With GGA-PBEsol, we obtain for tetragonal PtCu2Al3 in P4/mmm, no. 123 (under +2.25% shear between [001] and [100]) a density of states within about 0.2 eV of the Fermi level of 0.264 states/eV per atom, an energy relative to the unstrained cell of 1.913 meV/atom and a shear stress of 2.082 GPa.
Calculations on cubic iron in Im-3m, no. 229 with GGA-PBE yield a net magnetic moment of 2.08 μB/atom. Experimentally, it has a saturation moment per atom of 2.22 μB (bulk).
Calculations on orthorhombic BaPb2Zr3O9 in Amm2, no. 38 (uniaxial strain ε = +3% along [100]) with PET-OMAD-S (machine-learned potential) yield a volume of 14.8 Å³/atom.
With GGA-PBE, we obtain for CuFeOTe in P3m1 (remark: not the ground state) a density of states within about 0.2 eV of the Fermi level of 0.771 states/eV per atom, a mean Fermi velocity of 2.671 10⁵ m/s, a spin polarisation near the Fermi level of -61.99 % and a largest spin moment on one atom of 3.179 μB.
With DFT-LDA, we obtain for tetragonal CoAgAl2 in P4/mmm, no. 123 a volume of 13.2 Å³/atom.
Calculations on tetragonal ordered Ti0.5Zr0.5O2 in P-4m2, no. 115 with GGA-PBE yield a formation energy of -3.11 eV/atom. When ZrTiO4 (alloy, Pbcn) is measured, the formation enthalpy is -2024 kJ/mol (298 K, oxide-melt solution calorimetry).
With PET-OMat-S (machine-learned potential), we obtain for orthorhombic ordered Zr0.5Hf0.5Si0.5Ge0.5 in Pmm2, no. 25 a volume of 18.6 Å³/atom.
Calculations on monoclinic LiCo2GaO4 in C2/m, no. 12 (at p = 4 GPa) with GGA-PBEsol yield a volume of 9.1 Å³/atom.
Calculations on GeZn2O3 in C2 with MACE-MPA-0 (machine-learned potential) yield a volume of 12.9 Å³/atom.
With PET-OMat-S (machine-learned potential), we obtain for Co3Sn3Si in Cm a bulk modulus of 93 GPa.
Calculations on FeCoMnNi in Pmmm with GGA-PBEsol (remark: doubtful) yield a mean Fermi velocity of 2.533 10⁵ m/s.
With r2SCAN meta-GGA, we obtain for triclinic Rb2Mn3Ge5O14 in P1, no. 1 a largest spin moment on one atom of 4.510 μB.
With GGA-PBEsol, we obtain for trigonal ScIn2YN4 in P3m1, no. 156 a computed smallest direct gap of 0.805 eV.
With EAM (force field), we obtain for PtNiAl in P3m1 (remark: doubtful: it relaxed to a cell whose proportions differ from the given one's by over 8%) a volume of 13.8 Å³/atom.
With PBE0@PBE, we obtain for tetragonal K3Ta2NbO9 in P4/mmm, no. 123 a computed smallest direct gap of 4.760 eV.
With GGA-PBEsol, we obtain for MgCdZnO3 in P3m1 (+2% biaxial strain in the (11-20) plane, other dimensions held) a lowest optical phonon at the zone centre (negative if imaginary) of 89.60 cm⁻¹.
With r2SCAN meta-GGA, we obtain for cubic RbPb2O6I in Fm-3m, no. 225 a mean electron effective mass of 0.42 m_e.
Calculations on orthorhombic MgAl2ZrO6 in Pmma, no. 51 (ordered, space group Pmma, 67% unlike pairs) with GGA-PBEsol yield a volume of 9.5 Å³/atom.
Calculations on orthorhombic Ga2BP3 in Imm2, no. 44 ((001) biaxial strain, ε_∥ = +3%, ε_⊥ = 0) with GGA-PBEsol (remark: doubtful) yield a mean electronic relative permittivity of 11.16 and a long-wavelength refractive index (mean over directions) of 3.341.
With r2SCAN meta-GGA, we obtain for cubic ordered Zn0.25Hg0.75Se in P-43m, no. 215 a shear modulus (Hill average) of 16.17 GPa, a Young's modulus (Hill average) of 44.07 GPa, an elastic constant C11 of 65.47 GPa, an elastic constant C12 of 47.27 GPa, an elastic constant C44 of 23.76 GPa and a Poisson's ratio (Hill average) of 0.362.
Calculations on Sr2HfTiO6 in Pmm2 with MACE-MPA-0 (machine-learned potential) yield a volume of 13.4 Å³/atom.
Calculations on rhombohedral zinc germanium nitride in R-3m, no. 166 with GGA-PBEsol (remark: without LO-TO splitting) yield a highest zone-center phonon frequency of 626 cm-1. Experiment gives ZnGeN2 (Pna21) a highest zone-centre phonon of 785.9 cm⁻¹ (single crystal, polarized micro-Raman).
With r2SCAN meta-GGA, we obtain for CaTiO2Te in P3m1 (+2.25% shear strain between [0001] and [1-100]) a density of states within about 0.2 eV of the Fermi level of 0.144 states/eV per atom, an energy relative to the unstrained cell of 1.284 meV/atom and a shear stress of 1.085 GPa.
With r2SCAN meta-GGA, we obtain for trigonal Ga5AlAs5Sb in P3m1, no. 156 a volume of 23.8 Å³/atom.
Calculations on Ga4AlBSb6 in Cm with MACE-MPA-0 (machine-learned potential) yield a shear modulus (Hill average) of 26.02 GPa and a Young's modulus (Hill average) of 67.28 GPa.
Calculations on monoclinic CrTi2VC4 in C2/m, no. 12 (-0.8% (100) biaxial strain) with r2SCAN meta-GGA yield a volume of 9.2 Å³/atom.
With PET-MAD-S 1.6 (machine-learned potential), we obtain for tetragonal ordered Ge0.75Si0.25 in P-4m2, no. 115 ((100) biaxial strain, ε_∥ = -3%, ε_⊥ = 0) (remark: without LO-TO splitting) a highest zone-center phonon frequency of 427 cm-1.
With PET-OMAD-S (machine-learned potential), we obtain for tetragonal VMo4Si10 in I4/mmm, no. 139 (uniaxial strain ε = -0.8% along [001]) a volume of 13.1 Å³/atom.
With r2SCAN meta-GGA, we obtain for monoclinic TaVMoO8 in Cm, no. 8 (at p = 5 GPa) a longest distance from O to its first shell of neighbours of 2.100 Å and a change in volume of -3.029 %.
Calculations on a nanosheet of ordered GaTe0.5Se0.5 (uniaxially strained in-plane by +1%, normal to a shortest lattice vector) with GGA-PBEsol (remark: doubtful) yield an ionization energy of 5.44 eV.
With PET-OMat-S (machine-learned potential), we obtain for tetragonal ordered CdS0.5Se0.5 in P-4m2, no. 115 (uniaxial strain ε = +1% along [100]) (remark: without LO-TO splitting) a highest zone-center phonon frequency of 233 cm-1.
With MACE-MPA-0 (machine-learned potential), we obtain for rhombohedral AlRhCo2 in R-3m, no. 166 a shear modulus (Hill average) of 85.27 GPa, a Young's modulus (Hill average) of 220.3 GPa, an elastic constant C11 of 297.3 GPa, an elastic constant C12 of 110.7 GPa, an elastic constant C13 of 103.7 GPa and an elastic constant C33 of 363.9 GPa.